Crystal; Symmetry; Case; experiment; Theory; Remark; Computed energy band gap [eV]
Cu3Au-type ZnPt3; -; -; -; r²SCAN+rVV10; -; 0.00
elemental iron (Fe); -; (111) film, about 12 Å thick; -; PBE; -; 0.00
Al2InP3(100) surface; Imm2, orthorhombic; 8.0 Å film; -; PBE; -; 1.51
BN; P-6m2; sheet, 2 layers; BN (P-6m2): optical gap 6.15 eV (nanostructure, 1 layer, 4 K, deep-UV reflectance contrast); HSE06@PBE; -; 5.72
SnSi2Ge3; Imm2; (010) surface, 6.1 Å film, hydrogen-capped; -; HSE06@PBE; -; 1.46
B4SbP3; P-43m, cubic; -; -; B3LYP; -; 2.36
Be3MgO4(010) surface; Cm, monoclinic; 5.7 Å film; -; HSE06@PBE; -; 5.74
ZrSnSe2S2; -; sheet; -; LDA; -; 0.00
AlB2N3; Imm2; (100) surface, 6.8 Å film; -; LDA; -; 2.15
ZnHgSeTe(11-20) surface; R3m, rhombohedral; 4.3 Å film; -; r2SCAN; -; 1.90
SnHfO4; Cmmm, orthorhombic; -; -; PBE; -; 2.60
Co2Ni2AsP3; Pmm2; -; -; LAK; -; 0.00
thallium gallium ditelluride (TlGaTe2); I4/mcm, tetragonal; (100) facet, 8.4 Å film; bulk TlGaTe2 (I4/mcm): band gap 0.84 eV (thermal gap from electrical transport); HSE06@PBE; -; 1.33
Na4K4Si3GeAs8; C2, monoclinic; -; -; LDA; -; 0.66
B1 lead monoselenide; -; -; band gap 0.28 eV (direct); HSEsol; -; 0.64
anti-CdCl2-type Cs2O; R-3m; (11-20) surface, 6.2 Å film; Cs2O (R-3m): band gap 2.0 eV (n-type); LDA; -; 0.74
TaSi; Fm-3m, cubic; -; -; r2SCAN; -; 0.00
Cd2Al4Se3S5; Cm; -; -; HSE06@PBE; -; 2.74
ordered Sc0.5In0.5N; P4/mmm, tetragonal; -; -; GW (G₀W₀@PBE); -; 0.78
scheelite-type calcium selenate(001) surface; -; 5.8 Å film; -; HSE06@PBE; -; 5.66
NbTaCN(11-20) surface; P3m1, trigonal; 4.5 Å film; -; r2SCAN; -; 0.00
hexagonal Gd2O3; P-3m1; (0001) surface, 17.5 Å film; bulk Gd2O3 (Ia-3): band gap 5.6 eV; HSE06+D3(BJ); -; 5.28
ordered Zr0.25Ti0.75O2(100) surface; Cmmm, orthorhombic; 9.7 Å film; -; r2SCAN; -; 1.91
silicon(IV) oxide (SiO2); Cc, monoclinic; (010) facet, 8.8 Å film; bulk SiO2 (hexagonal, P3121): band gap 8.9 eV (direct); PBE; -; 1.70
Co2PtSi6; Immm, orthorhombic; -; -; vdW-DF-cx; -; 0.00
Al2CTe(11-20) surface; R3m, rhombohedral; 5.4 Å film; -; HSE06; doubtful: the step to a band edge, which was taken from another method's bands, may not hold here; 0.81
hcp Y; P63/mmc; (11-20) surface, 10.8 Å film; bulk Y (α, P63/mmc): band gap 0 eV (a metal, no gap); PBE; -; 0.00
ordered Sn0.5Ge0.5Se; Pmc21, orthorhombic; -; -; GW (G₀W₀@PBEsol); -; 0.94
titanium monosilicide (TiSi); Cmmm, orthorhombic; (010) facet, 16.4 Å film; bulk TiSi (Pnma): band gap 0 eV (metallic, no gap); r2SCAN; -; 0.00
Mo3InSe3; P63/m; (10-10) surface, 15.2 Å film; bulk Mo3InSe3 (P63/m): band gap 0 eV (a metal, no gap); PBEsol; -; 0.00
lithium fluoride (LiF); -; (110) facet, 12.9 Å film; bulk LiF (Fm-3m): band gap 14.2 eV (bulk); HSE06@PBE; -; 8.05
Au2Cs2I5Br; Fmm2, orthorhombic; -; -; HSE06@PBE; -; 1.10